Calculated properties

rev-vdW-DF2 gives PdZr2Si2 (P4/mbm, no. 127) a near-Fermi-level density of states (DOS, window half-width ≈ 0.2 eV) of 0.423 states/eV per atom.

WC predicts that SbAl4N2As3 (I-4m2, no. 119) (remark: doubtful) has a near-Fermi-level density of states (DOS, window half-width ≈ 0.2 eV) of 0.320 states/eV per atom.

r²SCAN gives AgRh6Cr (P4/mmm, no. 123) a near-Fermi-level density of states (DOS, window half-width ≈ 0.2 eV) of 0.979 states/eV per atom, a spin polarization around the Fermi energy of 33.22 %, a G_VRH of 116.2 GPa, a VRH Young's modulus of 297.4 GPa, a single-crystal elastic constant C11 of 334.1 GPa and a single-crystal elastic constant C12 of 180.7 GPa.

vdW-DF predicts that Cu6InGe (P4/mmm) has a near-Fermi-level density of states (DOS, window half-width ≈ 0.2 eV) of 0.285 states/eV per atom.

PBEsol predicts that Hf5C4O (R-3m, no. 166) (uniaxial strain ∥ [11-20]: -3%) has a near-Fermi-level density of states (DOS, window half-width ≈ 0.2 eV) of 0.275 states/eV per atom, an E_strained − E_unstrained of 15.09 meV/atom and a uniaxial tensile stress (negative in compression) of -13.37 GPa.

revTPSS gives NiIrSr2 (R3m, no. 160) a near-Fermi-level density of states (DOS, window half-width ≈ 0.2 eV) of 1.333 states/eV per atom and a ⟨v_F⟩ of 2.130 10⁵ m/s.

WC predicts that TiRu2VN4 (P3m1, no. 156) (remark: doubtful: the average over energy may be far from the value at the Fermi level itself, and can even change the other way) has a near-Fermi-level density of states (DOS, window half-width ≈ 0.2 eV) of 0.406 states/eV per atom.

LDA predicts that Pt7Rh2 (Fmmm, no. 69) has a near-Fermi-level density of states (DOS, window half-width ≈ 0.2 eV) of 1.887 states/eV per atom.

SG4 gives AlPd4Mg3 (I4/mmm, no. 139) a near-Fermi-level density of states (DOS, window half-width ≈ 0.2 eV) of 0.399 states/eV per atom.

rev-vdW-DF2+U predicts that Pu3Si2 (P4/mbm, no. 127) has a near-Fermi-level density of states (DOS, window half-width ≈ 0.2 eV) of 3.564 states/eV per atom, a spin polarization around the Fermi energy of 76.72 % and a largest on-site spin moment of 5.200 μ_B.

HSE06 predicts that hexagonal dipalladium silicide (uniaxial strain ∥ [11-20]: -0.75%) has a near-Fermi-level density of states (DOS, window half-width ≈ 0.2 eV) of 0.164 states/eV per atom, an E_strained − E_unstrained of 0.265 meV/atom and a uniaxial tensile stress (negative in compression) of -0.829 GPa.

optB88-vdW gives ZnBi2 (P-3m1) (+3.6% shear strain between [1-100] and [0001]) (remark: doubtful: the cells may differ in a second way, such as a distortion that only some of them made, so their differences needn't come from the stated change) a near-Fermi-level density of states (DOS, window half-width ≈ 0.2 eV) of 0.442 states/eV per atom.

PBEsol predicts that Co7Mn (Fm-3m, no. 225) (-1% biaxial strain parallel to (110)) has a near-Fermi-level density of states (DOS, window half-width ≈ 0.2 eV) of 1.389 states/eV per atom, a spin polarization around the Fermi energy of -25.21 %, a largest on-site spin moment of 1.951 μ_B and an E_strained − E_unstrained of 2.557 meV/atom.

LDA gives IrGa2Al6 (P-62m) a near-Fermi-level density of states (DOS, window half-width ≈ 0.2 eV) of 0.297 states/eV per atom.

TM predicts that L12 Ni3Pt (Pm-3m, no. 221) (-1% biaxial strain parallel to (111)) has a near-Fermi-level density of states (DOS, window half-width ≈ 0.2 eV) of 1.369 states/eV per atom, a ⟨v_F⟩ of 2.745 10⁵ m/s, a spin polarization around the Fermi energy of -67.31 %, a largest on-site spin moment of 0.753 μ_B, an E_strained − E_unstrained of 3.921 meV/atom and an average of the two in-plane principal stresses (tension taken as positive) of -5.038 GPa.

r2SCAN+D3(BJ) gives Sn3SSe3Te2 (P3m1, no. 156) a near-Fermi-level density of states (DOS, window half-width ≈ 0.2 eV) of 0.206 states/eV per atom.

LDA predicts that Cd3V (Pm-3m, no. 221) (uniaxial strain ∥ [110]: -1.5%) (remark: not the ground state; doubtful: the cells may be in different spin or electronic states, so their differences needn't come from the stated change) has a near-Fermi-level density of states (DOS, window half-width ≈ 0.2 eV) of 0.752 states/eV per atom, a ⟨v_F⟩ of 2.701 10⁵ m/s and a largest on-site spin moment of 0.000 μ_B.

MS2 gives CrZr4N5 (R-3m, no. 166) a near-Fermi-level density of states (DOS, window half-width ≈ 0.2 eV) of 0.300 states/eV per atom, a spin polarization around the Fermi energy of -13.86 % and a largest on-site spin moment of 2.425 μ_B.

WC gives In2Au2Co (P3m1, no. 156) a near-Fermi-level density of states (DOS, window half-width ≈ 0.2 eV) of 0.749 states/eV per atom, a spin polarization around the Fermi energy of -42.97 % and a largest on-site spin moment of 0.966 μ_B.

AM05 gives Au4Nb (I4/mmm, no. 139) a near-Fermi-level density of states (DOS, window half-width ≈ 0.2 eV) of 0.481 states/eV per atom.

AM05 gives Ni4PtMn (Cmmm, no. 65) a near-Fermi-level density of states (DOS, window half-width ≈ 0.2 eV) of 1.132 states/eV per atom, a spin polarization around the Fermi energy of -45.59 % and a largest on-site spin moment of 3.337 μ_B.

LDA (VWN) predicts that α-tungsten monocarbide has a near-Fermi-level density of states (DOS, window half-width ≈ 0.2 eV) of 0.153 states/eV per atom and a ⟨v_F⟩ of 5.312 10⁵ m/s.

HISS gives Sn2NiAuCu (P3m1, no. 156) a near-Fermi-level density of states (DOS, window half-width ≈ 0.2 eV) of 0.216 states/eV per atom.

LDA gives tantalum disulphide (TaS2) (R3m, no. 160) (under 6 GPa) a near-Fermi-level density of states (DOS, window half-width ≈ 0.2 eV) of 0.715 states/eV per atom and a ⟨v_F⟩ of 3.126 10⁵ m/s.

LAK predicts that nickel (Ni) (Pm-3n, no. 223) has a near-Fermi-level density of states (DOS, window half-width ≈ 0.2 eV) of 1.050 states/eV per atom, a spin polarization around the Fermi energy of -75.58 % and a largest on-site spin moment of 0.863 μ_B. Measurements on Ni (Fm-3m) find an ordered moment of 0.62 μB (for Ni, neutron scattering).

TASK predicts that ordered LaCo2In0.5Ga1.5 (P-4m2, no. 115) ([001] axis strained by +1%, remaining dimensions unchanged) has a near-Fermi-level density of states (DOS, window half-width ≈ 0.2 eV) of 0.565 states/eV per atom.

r²SCAN gives Zr2RuN (Immm, no. 71) (at the lattice parameters of TiZr2N) a near-Fermi-level density of states (DOS, window half-width ≈ 0.2 eV) of 0.906 states/eV per atom and a ⟨v_F⟩ of 2.537 10⁵ m/s.

HSE06 gives Ti2CrRuN4 (P-6m2) a near-Fermi-level density of states (DOS, window half-width ≈ 0.2 eV) of 0.374 states/eV per atom.

vdW-DF2 predicts that GaAg8 (I4/mmm, no. 139) (remark: doubtful) has a near-Fermi-level density of states (DOS, window half-width ≈ 0.2 eV) of 0.341 states/eV per atom.

LDA gives In2NbBr6 (C2/m) a near-Fermi-level density of states (DOS, window half-width ≈ 0.2 eV) of 0.995 states/eV per atom.

PBEsol predicts that NiAs-type AlAs (P63/mmc) (+2% uniaxial strain along [0001], other dimensions held) has a near-Fermi-level density of states (DOS, window half-width ≈ 0.2 eV) of 0.238 states/eV per atom, a ⟨v_F⟩ of 6.086 10⁵ m/s, an E_strained − E_unstrained of 2.900 meV/atom and a uniaxial tensile stress (negative in compression) of 2.926 GPa.

HSE06 predicts that Al3Pt2 (P-3m1, no. 164) has a near-Fermi-level density of states (DOS, window half-width ≈ 0.2 eV) of 0.152 states/eV per atom.